Compound & Space group & Case & experimental value & Method & Remark & Result \\
\hline
(001) alpha-GaBr$_2$ surface & - & 5.0 Å slab & - & WC & doubtful: it includes the strain energy of another functional's geometry & γ$_{surf}$ 0.1 J/m2 \\
Ga8Te3Se5 & Cm & sheet, 2 layers & - & r2SCAN-L & doubtful & E$_{vac}$ − E$_{CBM}$ 4.1 eV \\
Co$_2$Pt$_2$Ni$_3$ & R$\bar{3}$m & - & - & PBEsol+DMFT & - & max. long-lived d moment (PM state) 1.590 μB; maximum equal-time d-shell moment 1.891 μB; QP mass enhancement 4.018 \\
(11$\bar{2}$0) In$_2$GaNSb$_2$ surface & P3m1 & 8.2 Å slab & - & MACE-MPA-0 (machine-learned potential) & - & γ$_{surf}$ 0.1 J/m2 \\
MgZnAl$_4$O$_8$ & R3m & F atom occupying an O lattice site (FO) (next to 2 Al, 1 Mg and 1 Zn), sublattice concentration 1/16 & - & MS0 & doubtful: it includes the strain energy of another functional's geometry & substitution energy 2.9 eV \\
(101) Co$_8$Al surface & I4/mmm & 9.4 Å slab & - & PBEsol & - & γ$_{surf}$ 2.9 J/m2 \\
ScIr$_3$B$_2$ & P6/mmm & Mg atom occupying a Sc lattice site (MgSc), 16.7% Mg doping & - & PBEsol & doubtful: the cell's symmetry or starting geometry may have kept it from a lower structure & DOS near E$_F$ (about ±0.4 eV) 0.302 states/eV per atom \\
(11$\bar{2}$0) SrPuO$_4$ surface & R$\bar{3}$m & 3.9 Å slab & - & HSE06 & - & magnetic moment 0.3 μB per atom \\
MgLa9Sn2 & P4/mmm & neutral Sn vacancy, 24-atom cell & - & HSE06 & doubtful: the average over energy may be far from the value at the Fermi level itself, and can even change the other way & DOS near E$_F$ (about ±0.4 eV) 1.152 states/eV per atom \\
BaInTaO5 & C2/c & (110) surface, 11.0 Å film & - & HSE12s & - & E$_{vac}$ − E$_{CBM}$ 2.0 eV \\
Au$_3$SnSb$_2$ & I4/mmm & neutral Sb on the Au site (SbAu) (next to 5 Sb and 1 Sn), 30-atom supercell, elemental reference states & - & HSE06 & doubtful: it includes the strain energy of another functional's geometry & energy of formation 0.2 eV \\
B20 PdAl & - & Pt atom occupying a Pd lattice site (PtPd), sublattice concentration 1/16 & - & r2SCAN & - & a 4.865 Å; mean dopant–neighbour distance over the 13 closest atoms 2.788 Å; relative variation of the volume per atom 0.036 % \\
Ca$_3$Cu$_2$Ga$_9$ & C2/m & neutral vacancy on the Ga sublattice (VGa) (6-fold site), supercell of 28 atoms & - & r2SCAN+D3(BJ) & - & DOS near E$_F$ (about ±0.4 eV) 0.264 states/eV per atom \\
Cs$_4$STe & R$\bar{3}$m & - & - & MACE-MPA-0 (machine-learned potential) & - & bulk modulus B$_0$ 15 GPa \\
Ta$_3$Fe & Pm$\bar{3}$n & W atom occupying a Ta lattice site (WTa), sublattice concentration 1/24 & - & r2SCAN & - & DOS near E$_F$ (about ±0.4 eV) 0.665 states/eV per atom \\
Hf2VS4Te2 & C2/m & - & - & r2SCAN+D3(BJ) & - & average nearest-neighbor distance around Hf (CN = 3) 2.449 Å \\
La$_6$Cu$_3$Zn$_{10}$In$_2$Ga$_9$ & P1 & intermediate defect pair & - & r2SCAN & doubtful & E$_{int}$ of the pair (< 0 for attraction) 0.196 eV \\
AgBC$_4$N$_4$ & P$\bar{4}$3m & - & - & B1WC & - & strong-absorption edge at α = 10 × 10⁴ cm⁻¹ 5.952 eV; R(589 nm) 5.296 %; n(589 nm) 1.598; extinction coefficient at 589 nm 0.000; n(193 nm) 1.856; extinction coefficient at 193 nm 0.672 \\
(110) SbPS$_4$ surface & C222$_1$ & 10.9 Å slab & - & SCAN & doubtful: the cells may differ in a second way, such as a distortion that only some of them made, so their differences needn't come from the stated change & calculated band gap 2.4 eV \\
NdRh2Ge2 & I4/mmm & (100) surface, 4.1 Å film & - & MACE-MPA-0 (machine-learned potential) & - & γ$_{surf}$ 1.3 J/m2 \\
RbCdIrCl$_6$ & P312 & neutral F interstitial ($\mathrm{F_{i}}$), supercell of 27 atoms & - & r2SCAN & - & total magnetic moment per cell 1 μB; maximum site-projected spin moment 0.246 μB \\
columbite-type SnO$_2$ & - & B atom occupying a Sn lattice site (BSn), sublattice concentration 1/8 & SnO2 (Pbcn): band gap = 3.74 eV (film, optical transmission) & PBEsol & doubtful & calculated maximum bandgap in the neighbourhood of the Fermi energy 0.678 eV \\
(110) GdRhSi surface & Pnma & 3.7 Å slab & - & PBEsol & - & magnetic moment 2.4 μB per atom \\
Ba5Ta4O15 & P-3m1 & Sc substituting for Ta (3-fold site), 1 in 4 & undoped Ba5Ta4O15 (P-3m1): band gap = 3.98 eV (powder, UV-vis diffuse reflectance) & HSE06 & - & calculated maximum bandgap in the neighbourhood of the Fermi energy 1.918 eV; calculated HOMO-LUMO gap 0.967 eV; total magnetic moment per cell 2 μB; maximum site-projected spin moment 0.567 μB \\
β′-Mg$_9$Si$_5$ & - & Li atom occupying a Si lattice site (LiSi) (site 2 of 3), sublattice concentration 1/10 & - & LDA & - & substitution energy 0.9 eV \\
(101) BaAl$_2$Te$_4$ surface & P4/nbm & 10.5 Å slab & - & HSE06 & doubtful: the cells may differ in a second way, such as a distortion that only some of them made, so their differences needn't come from the stated change & E$_{vac}$ − E$_{CBM}$ 3.3 eV \\
2H-SnS2 & P-3m1 & Cr substituting for Sn, 1 in 9 & - & r2SCAN+rVV10 & - & a 3.657 Å; c-axis length 5.761 Å; mean dopant–neighbour distance over the 6 closest atoms 2.436 Å; relative variation of the volume per atom -3.639 % \\
BaAgSn & P4/nmm & neutral vacancy on the Ba sublattice (VBa), supercell of 24 atoms & - & r2SCAN & - & average nearest-neighbor outward relaxation at the defect site 0.014 Å; maximum atomic displacement in the host lattice 0.309 Å \\
Ca$_4$PbTe$_5$ & I4/mmm & - & - & LDA & - & average electron effective mass 0.15 m0 \\
ZrAuInSn & Pmmm & neutral vacancy on the In sublattice (VIn), supercell of 32 atoms & - & r2SCAN & - & DOS near E$_F$ (about ±0.4 eV) 0.392 states/eV per atom \\
(010) Ti$_3$VO$_8$ surface & Immm & 9.7 Å slab & - & r2SCAN & - & IP 6.3 eV \\
(010) MgCd$_2$STe$_2$ surface & Cm & 8.8 Å slab & - & PBEsol & - & γ$_{surf}$ 0.3 J/m2 \\